Calculated properties

* CsLiTeO$_4$(100) surface (space group I$\bar{4}$), 9.1 Å slab: PBE ionization potential (IP) 6.76 eV
* WSeTe (space group P$\bar{6}$m2), W$_{Te}$ (q = 0) center, (0001) biaxial strain ε = -0.5%, 24-atom cell, relative to the pure elements: rev-vdW-DF2 (remark: doubtful) defect formation enthalpy ΔH$_f$ 4.21 eV
* LaScO$_3$ (lanthanum scandium oxide) (space group P2$_1$/m): MACE-MPA-0 (machine-learned potential) G$_{VRH}$ 43.85 GPa, VRH-averaged elastic modulus E 114.2 GPa, highest Γ-point phonon frequency of the simulation cell 580.6 cm-1, Poisson's ratio (Voigt–Reuss–Hill average) 0.302, polycrystalline P-wave velocity 5.713 km/s, polycrystalline transverse sound velocity 3.044 km/s
* BaBrI, sheet: HSEsol (remark: doubtful) electron affinity χ 2.41 eV
* ZrTiSi$_2$(010) surface (space group Pmc2$_1$), 5.1 Å slab: LDA (remark: doubtful: it includes the strain energy of another functional's geometry) γ$_{surf}$ 2.65 J/m²
* Zn$_2$PI (space group R3m): rev-vdW-DF2 conduction-band effective mass 0.15 m_0
* β-bismuth(III) fluoride(100) surface, 9.8 Å slab: HSE06 calculated min. direct gap 5.843 eV
* Zn$_2$SeTe (space group P$\bar{4}$m2), Sb$_{Te}$ center, doped with 12.5% antimony: PBEsol calculated largest spacing between adjacent energy levels near the Fermi level 0.722 eV, calculated energy gap between occupied and unoccupied states 0.000 eV; vs experiment: undoped ZnSe0.5Te0.5 (alloy, F-43m): band gap 2.12 eV
* TaSiAs (space group P4/nmm): PET-OMAD-S (machine-learned potential) volume per atom 15.8 A^3/atom; vs experiment: volume 16.03 Å³/atom (diffraction)
* WMo$_2$CrN$_4$ (space group P3m1), V$_{Mo}$ (q = 0) center (site 2 of 2), 32-atom simulation cell: r2SCAN (remark: doubtful) density of electronic states g(E) within roughly 0.4 eV on either side of the Fermi level 0.516 states/eV per atom
* spinel GeFe$_2$O$_4$: LDA ΔE$_f$ -1.49 eV/atom
* CaBi$_2$ (space group Cmcm): r2SCAN ΔE$_f$ -0.62 eV/atom
* MnNiZn$_2$(110) surface (space group P4/mmm), 3.7 Å slab: LDA average nearest-neighbor distance 2.422 Å, vertical distance between the film's topmost and bottommost nuclei 2.103 Å, minimum interatomic distance 2.400 Å
* Sn$_2$GeTe$_6$, atomically thin sheet: PBEsol calculated E$_g$ 0.00 eV
* GePb$_3$C$_3$Sn(11$\bar{2}$0) surface (space group P3m1), 3.9 Å slab: PET-OMAD-S (machine-learned potential) γ$_{surf}$ 0.76 J/m²
* 2H-SiC (space group P63mc), (11-20) surface, 7.7 Å film, hydrogen-capped: HSE06@PBE calculated E$_g$ 4.05 eV; vs experiment: bulk SiC (2H, P63mc): band gap 3.2 eV
* Mo$_3$S$_5$Se (space group Cm): PBE+D3(BJ) average spacing between adjacent layers 6.056 Å
* Zn$_2$TiO$_4$ (dizinc titanate) (space group P4$_3$22): SCAN calculated largest spacing between adjacent energy levels near the Fermi level 2.769 eV, calculated energy gap between occupied and unoccupied states 2.769 eV; vs experiment: Zn2TiO4 (cubic inverse spinel, Fd-3m): optical gap 3.56 eV (direct Tauc plot, phase assigned within multiphase powder, diffuse reflectance Tauc plot)
* MgZn5Te6 (space group P1): PBEsol a-axis length 4.315 Å, b-axis lattice constant 7.111 Å, c 11.47 Å
* Hf3C2N, (001) film, about 14 Å thick, with Si for the outermost C: PBEsol electron work function 4.24 eV
* CuO (copper monoxide) (space group P4$_2$/mmc), N$_{O}$ center, 1 of 16 replaced: PBE density of electronic states g(E) within roughly 0.4 eV on either side of the Fermi level 0.553 states/eV per atom
* AlSe (aluminium monoselenide) (space group C2/m), atomically thin sheet, 1-layer slab: PBEsol+D3(BJ) (remark: doubtful: it includes the strain energy of another functional's geometry) ΔE$_f$ -0.44 eV/atom
* SnCdSeTe(11$\bar{2}$0) surface (space group R3m), 4.3 Å slab: r2SCAN+SOC ionization potential (IP) 5.31 eV
* Fe$_3$Co$_2$Ni(010) surface (space group Cmmm), 5.8 Å slab: PBE average nearest-neighbor distance 2.425 Å, vertical distance between the film's topmost and bottommost nuclei 4.011 Å, minimum interatomic distance 2.382 Å